1. Co1 Fe1 K2 Se4 (C2, No. 5), (001)-plane biaxial strain: +2.4%: DFT-PBE lattice parameter a 7.467 Å, b-axis lattice constant 12.05 Å, c 5.507 Å, mass density 3.700 g/cc, mean NN distance 2.602 Å, min. Se–1NN distance 2.325 Å
2. Ta2VSi6 (C222), -1.5% biaxial strain in the (001) plane: DFT (LDA) calculated energy gap 0.00 eV
3. O4 Ti1 V1 (P-421m, No. 113), [001] axis strained uniaxially by -3%: DFT-PBEsol total magnetic moment per atom 0.17 μ_B/atom
4. Hf1 Os1 (Pm-3m, No. 221): MACE-MPA-0 (machine-learned potential) V/N 17.2 Å3/atom; vs measured: volume = 16.99 Å³/atom (diffraction)
5. RuRhAl2 (Pm): DFT-PBEsol formation energy per atom -0.90 eV/atom
6. Co2 O1 S1 (P-4m2, No. 115), ferromagnetic: PW91 total magnetic moment per atom 0.47 μ_B/atom
7. Ba1 Fe2 Hf1 O6 (P4/mmm, No. 123): DFT (r2SCAN) DOS within ~0.2 eV of E_F 0.418 states/eV per atom, DOS spin polarization near E_F -46.33 %, maximum local spin moment 2.690 Bohr magnetons
8. Ni3Al (Pmmn): DFT-PBEsol mass density 7.702 g/cc, mean NN distance 2.458 Å, lattice parameter a 4.041 Å, b-axis lattice constant 5.069 Å, c 4.275 Å, average of the 12 shortest interatomic distances from the Ni site 2.492 Å; vs measured: Ni3Al (Pm-3m): density = 7.5 g/cm³
9. Zn4SnSe5 (R-3m): DFT (r2SCAN) calculated energy gap 0.00 eV
10. rhombohedral LaCoO3: TPSS (remark: doubtful: so small a gap may close between the k-points) calculated energy gap 0.03 eV; vs measured: band gap = 0.8 eV (perovskite, approximate value)
11. ordered Cs0.5K0.5Cl (Cmcm, No. 63): DFT-PBEsol bulk modulus 16 GPa
12. K3 P1 (P63/mmc, No. 194), shear strain of +1.8% between the [1-100] and [0001] directions: DFT (LDA) strain energy 0.197 meV atom⁻¹, σ_shear 0.109 GPa
13. ordered Sn0.125Si0.875 (P-43m, No. 215), (001)-plane biaxial strain: +1%: GFN1-xTB (tight binding) V/N 23.2 Å3/atom
14. tetragonal SrRuO3 (I4/mcm, No. 140): DFT (LDA) total magnetic moment per atom 0.25 μ_B/atom; vs measured: SrRuO3 (Pnma): saturation moment per atom = 0.32 μB
15. Pt2SeTe3 (P-1): DFT-PBEsol mass density 10.16 g/cc, mean NN distance 2.620 Å, lattice parameter a 6.442 Å, b-axis lattice constant 6.472 Å, c 7.945 Å
16. Br2 Mn1 (C2/m, No. 12), (001)-plane biaxial strain: -0.8%: r²SCAN+rVV10 first-shell Br bond distance (max.) 2.679 Å, perpendicular strain ε_⊥ along the (001) normal 0.545 %
17. WC-type WN, (0001)-plane biaxial strain: +3%: PET-MAD-S 1.6 (machine-learned potential) (remark: without LO-TO splitting) top zone-centre optical mode 409 cm-1
18. Al2 Bi1 O6 Ti1 (P4/mmm, No. 123): DFT-PBEsol V/N 9.9 Å3/atom
19. Ga3 O12 Sc3 W1 (R3, No. 146): PET-MAD-S 1.6+D3(BJ) (machine-learned potential) (remark: without LO-TO splitting) top zone-centre optical mode 892 cm-1
20. trigonal Te (P3121, No. 152): HSE06@PBE calculated smallest direct gap 0.569 eV; vs measured: band gap = 0.33 eV
21. Mo2 Nb1 Se4 (C2/m, No. 12): SevenNet-l3i5 (machine-learned potential) (remark: without LO-TO splitting) top zone-centre optical mode 257 cm-1
22. ordered W0.5Mo0.5N (P-3m1, No. 164): DFT-PBEsol formation energy per atom -0.51 eV/atom
23. ordered In0.75Ga0.25Se0.5S0.5 (P3m1, No. 156), (0001)-plane biaxial strain: -4.5%: HSE06@PBE calculated energy gap 1.88 eV
24. YAl2Si2 (P-3m1), +2.4% uniaxial strain along [1-100]: PET-OMat-S (machine-learned potential) strain energy 3.306 meV atom⁻¹, applied uniaxial stress (σ > 0 for tension) 2.182 GPa
25. Fe1 Mo1 (Cmme, No. 67), [100] axis strained uniaxially by +1%: DFT-PBE DOS within ~0.2 eV of E_F 0.751 states/eV per atom, DOS spin polarization near E_F -0.15 %, maximum local spin moment 2.234 Bohr magnetons
26. BAl3N2P2 (Pm): GW (G0W0@PBE) calculated smallest direct gap 1.643 eV
27. CoNiPI (P3m1): DFT (r2SCAN) calculated energy gap 0.00 eV
28. ordered Hf0.125Ti0.875N (P2/m, No. 10), (100)-plane biaxial strain: -0.5%: DFT-PBEsol V/N 9.5 Å3/atom
29. Fe2 Mn1 Ni8 Pd1 (Pmmm, No. 47): MACE-MPA-0 (machine-learned potential) formation energy per atom -0.09 eV/atom
30. AlInGa2O6 (R3): MACE-MPA-0 (machine-learned potential) formation energy per atom -2.18 eV/atom
31. N1 Ta1 (P63/mmc, No. 194): DFT (r2SCAN) V/N 10.8 Å3/atom; vs measured: volume = 9.89 Å³/atom (diffraction)
32. TaPt3Se8 (P2/m): DFT (LDA) (remark: doubtful: it includes the strain energy of another functional's geometry) formation energy per atom -0.43 eV/atom